Simulation summary

With MACE-MPA-0+D3(BJ) (machine-learned potential), we obtain for ordered Hg0.5Zn0.5S in Cm, No. 8 (-1.5% uniaxial strain along [010]) an atomic volume of 22.4 Å^3/atom. Calculations on AgS in C2/c, No. 15 (-1.6% biaxial strain in the (001) plane) with LDA yield an atomic volume of 17.9 Å^3/atom. With RPBE, we obtain for MoAg in Cmmm an atomic volume of 16.9 Å^3/atom. Measurements on ZrSiO4 (I41/amd) find a volume of 10.94 Å³/atom (diffraction). With r²SCAN, we obtain for ZrSiO4 (zirconium silicate) in F-43m, No. 216 an atomic volume of 23.4 Å^3/atom. With MEAM (force field), we obtain for Fe2CoNi in P-6m2 (+1% biaxial strain in the (11-20) plane) an atomic volume of 11.6 Å^3/atom. With PET-OMat-S (machine-learned potential), we obtain for luzonite-type In3GaAs4 in P-43m (+1.5% biaxial strain in the (001) plane) an atomic volume of 28.5 Å^3/atom. As measured, SbO2 (Pna21) has a volume of 12.81 Å³/atom (diffraction). Calculations on SbO2 (diantimony tetroxide) in P4_2/mnm, No. 136 with LAK yield an atomic volume of 13.7 Å^3/atom. Calculations on γ-germanium nitride with PET-MAD-S 1.6 (machine-learned potential) yield an atomic volume of 9.9 Å^3/atom. Calculations on TiCoCl6 in R3, No. 146 with r²SCAN+rVV10 yield an atomic volume of 22.6 Å^3/atom. With rev-vdW-DF2, we obtain for ordered GeS0.125Se0.875 in Pm, No. 6 (+2.4% uniaxial strain along [010]) an atomic volume of 23.4 Å^3/atom. Experimentally, unstrained PdCu3 (Pm-3m) has a volume of 12.56 Å³/atom (diffraction). Calculations on Cu3Au-type PdCu3 (-2% biaxial strain in the (001) plane) with PBEsol yield an atomic volume of 12.0 Å^3/atom. Experimentally, SnO2 (P42/mnm) has a volume of 11.92 Å³/atom (diffraction). With PBE+D3(BJ), we obtain for SnO2 (tin dioxide) in R32, No. 155 an atomic volume of 26.2 Å^3/atom. Calculations on MgAl2CGe in P3m1 with PET-OMat-S (machine-learned potential) yield an atomic volume of 15.7 Å^3/atom. Calculations on ordered GaP0.875Sb0.125 in Cm, No. 8 (+4.5% uniaxial strain along [010]) with PET-OMat-S (machine-learned potential) yield an atomic volume of 22.4 Å^3/atom. Experimentally, unstrained Cs3AlF6 (Fm-3m) has a volume of 20.26 Å³/atom (diffraction). With r²SCAN, we obtain for cubic cesium hexafluoroaluminate (-0.5% uniaxial strain along [110]) an atomic volume of 19.9 Å^3/atom. With PBEsol, we obtain for TlInSeTe in Ima2, No. 46 (-1% biaxial strain in the (010) plane) an atomic volume of 28.9 Å^3/atom. With CHGNet 0.3.0 (machine-learned potential), we obtain for RuCo2NiSi8 in Cmmm, No. 65 (at 5 GPa) (remark: doubtful: it relaxed to a cell whose proportions differ from the given one's by over 8%) an atomic volume of 13.2 Å^3/atom. With MACE-MPA-0 (machine-learned potential), we obtain for NaLiNb2O6 in R3 (+1% biaxial strain in the (0001) plane) an atomic volume of 12.2 Å^3/atom. With LDA, we obtain for TaW5 in P2/m, No. 10 an atomic volume of 15.7 Å^3/atom. Calculations on TaNbC in P2/m, No. 10 with PBE yield an atomic volume of 14.1 Å^3/atom. With SevenNet-l3i5 (machine-learned potential), we obtain for Ba2ZrTiO6 in Fm-3m, No. 225 an atomic volume of 14.2 Å^3/atom. As measured, ZnO (P63mc) has a volume of 11.90 Å³/atom (293 K, diffraction). Calculations on ZnO (zinc oxide) with PBE+D3(BJ) yield an atomic volume of 12.2 Å^3/atom. With PBE, we obtain for Al5InWO12 in P1, No. 1 (-0.5% biaxial strain in the (001) plane) an atomic volume of 9.9 Å^3/atom. In the lab, PbZrO3 (Pbam) shows a volume of 14.25 Å³/atom (300 K, diffraction). With SevenNet-0 (machine-learned potential), we obtain for PbZrO3 (PZO) in Pnma, No. 62 an atomic volume of 14.6 Å^3/atom. With vdW-DF-C09, we obtain for Mn3CuAu2Sn2 in Amm2 (-1% uniaxial strain along [100]) an atomic volume of 16.0 Å^3/atom. Calculations on PrFe9As4 in I4/mcm, No. 140 with PBE yield an atomic volume of 14.0 Å^3/atom. In the lab, unstrained BaTiO3 (R3m) shows a volume of 12.83 Å³/atom (diffraction). Calculations on rhombohedral BTO (+1.5% biaxial strain in the (0001) plane) with rigid-ion Morse (force field) (remark: doubtful) yield an atomic volume of 13.1 Å^3/atom. With PBE, we obtain for RbCdScN2 in P-4m2, No. 115 an atomic volume of 21.8 Å^3/atom. When unstrained AgO4I (I41/a) is measured, the volume is 14.51 Å³/atom (diffraction). Calculations on AgO4I in I-42m (-1% biaxial strain in the (001) plane) with MACE-MPA-0+D3(BJ) (machine-learned potential) (remark: doubtful: it relaxed to a cell whose proportions differ from the given one's by over 8%) yield an atomic volume of 17.0 Å^3/atom. With PBE, we obtain for Cs2Sn2Cl3Br3 in P-4m2 an atomic volume of 38.6 Å^3/atom. With PBEsol, we obtain for NbTi3Si3Ge in Pm (-1% uniaxial strain along [100]) an atomic volume of 14.8 Å^3/atom. Calculations on Na6Cl5Br in Cmmm, No. 65 with rev-vdW-DF2 yield an atomic volume of 23.2 Å^3/atom.